{"compound": "rhombohedral TaNbCN", "space_group": "R3m", "system": "substitutional Sb impurity at the Nb site, on 1 of 7 sublattice sites", "method": "GGA-PBE", "substitution energy [eV]": 5.71}
{"compound": "rock-salt ScP", "space_group": "Fm-3m", "system": "(001) surface, 15.8 Å film", "method": "PW91", "density of states within about 0.2 eV of the Fermi level [states/eV per atom]": 0.126}
{"compound": "Nb", "space_group": "Im-3m", "system": "(110) surface, 9.4 Å film", "method": "r²SCAN", "remark": "doubtful: it includes the strain energy of another functional's geometry", "surface energy [J/m²]": 2.20, "experimental value": "Nb (Im-3m): mean surface energy 2.1 J/m² (high temperature, near melting point)"}
{"compound": "trigonal GeSi5", "space_group": "P-3m1", "system": "substitutional C impurity at the Ge site, on 1 of 6 sublattice sites", "method": "HSE06@PBE", "theoretical widest gap near the Fermi level [eV]": 1.109, "theoretical gap between filled and empty levels [eV]": 1.109}
{"compound": "Hf2ZrTa3N6", "space_group": "P3m1", "system": "neutral Hf vacancy (site 2 of 2), 48-atom cell", "method": "r2SCAN+D3(BJ)", "density of states within about 0.4 eV of the Fermi level [states/eV per atom]": 0.240}
{"compound": "monoclinic VBrCl", "space_group": "Cm", "system": "neutral Br vacancy, 36-site supercell, all Δμ = 0 relative to the elemental phases", "method": "PBE+D3(BJ)", "formation energy [eV]": 3.73}
{"compound": "tetragonal FeCoNi6", "space_group": "P4/mmm", "system": "neutral Ni vacancy (next to 2 Co, 2 Fe and 8 Ni), supercell of 32 atoms", "method": "GGA-PBEsol", "density of states within about 0.4 eV of the Fermi level [states/eV per atom]": 1.151, "spin polarisation near the Fermi level [%]": -66.83, "net spin moment of the cell [μB]": 33.45, "largest spin moment on one atom [μB]": 2.846}
{"compound": "tetragonal Mo2Ga5 (100)", "space_group": "P4/mbm", "system": "film thickness 4.6 Å", "method": "GGA-PBE", "density of states within about 0.2 eV of the Fermi level [states/eV per atom]": 0.464}
{"compound": "α-GeSe", "space_group": "Pnma", "system": "sheet, 4 layers", "method": "LDA", "remark": "doubtful", "cleavage energy [J/m²]": 0.37}
{"compound": "MgZnF4", "space_group": "I41md", "method": "GGA-PBEsol", "remark": "doubtful", "hole mass (harmonic mean over directions) [m_e]": 2.857}
{"compound": "NaCl-type sodium bromide (110)", "system": "film thickness 12.5 Å", "method": "HSE06@PBE", "theoretical band gap [eV]": 4.80, "experimental value": "bulk NaBr (Fm-3m): band gap 7.1 eV"}
{"compound": "In2GaAlSb4", "space_group": "P3m1", "system": "Hg substituting for In (site 2 of 2), 1 in 8", "method": "GGA-PBE", "remark": "doubtful", "substitution energy [eV]": 0.59}
{"compound": "rhombohedral ordered Mg0.75Zn0.25O (11-20)", "space_group": "R-3m", "system": "film thickness 4.5 Å", "method": "PBE+D3(BJ)", "remark": "doubtful: it includes the strain energy of another functional's geometry", "surface energy [J/m²]": 2.74}
{"compound": "monoclinic hafnium(IV) selenide", "space_group": "P2_1/c", "method": "MACE-MPA-0 (machine-learned potential)", "volume [Å³ per atom]": 23.0}
{"compound": "monoclinic InGa2N3", "space_group": "Cm", "system": "neutral Cu interstitial defect, 24-site supercell, all Δμ = 0 relative to the elemental phases", "method": "GGA-PBE", "remark": "doubtful: it includes the strain energy of another functional's geometry", "formation energy [eV]": 4.59}
{"compound": "Ti2GeSi3", "space_group": "C2", "system": "(100) surface, 6.3 Å film", "method": "r²SCAN", "work function [eV]": 4.26}
{"compound": "alpha-Sn", "space_group": "Fd-3m", "system": "(111) surface, 18.8 Å film, hydrogen-capped", "method": "GGA-PBE", "remark": "doubtful: it includes the strain energy of another functional's geometry", "surface energy relative to the bulk and H2 molecules [J/m²]": 0.406}
{"compound": "SiS2-type beryllium dichloride", "method": "r2SCAN+D3(BJ)", "volume [Å³ per atom]": 21.6, "experimental value": "volume 22.58 Å³/atom (diffraction)"}
{"compound": "rhombohedral Li2ZrTeO6", "space_group": "R3", "method": "r²SCAN", "theoretical widest gap near the Fermi level [eV]": 3.358, "theoretical gap between filled and empty levels [eV]": 3.358, "experimental value": "band gap 4.06 eV"}
{"compound": "rhombohedral PbSiC2", "space_group": "R3m", "system": "neutral Pb on the Si site, (0001) biaxial strain ε = -1% (indexed on the ordered crystal's axes), 28 atoms per cell, elemental reference states", "method": "GGA-PBEsol", "remark": "doubtful: it includes the strain energy of another functional's geometry", "formation energy [eV]": 2.61}
{"compound": "triclinic PdPt3Se4S4", "space_group": "P-1", "method": "GGA-PBEsol", "mean distance from Pt to its 4 nearest neighbours [Å]": 2.366}
{"compound": "trigonal ordered In0.5Ga0.5Sb (11-20)", "space_group": "P3m1", "system": "film thickness 4.5 Å", "method": "GGA-PBEsol", "surface energy [J/m²]": 0.38}
{"compound": "InSbSeTe2", "space_group": "Pm", "method": "PBEsol+D3", "remark": "doubtful: it includes the strain energy of another functional's geometry", "formation energy [eV per atom]": -0.22}
{"compound": "monoclinic In3PAsSb (010)", "space_group": "Cm", "system": "film thickness 6.5 Å", "method": "r²SCAN", "theoretical band gap [eV]": 0.68}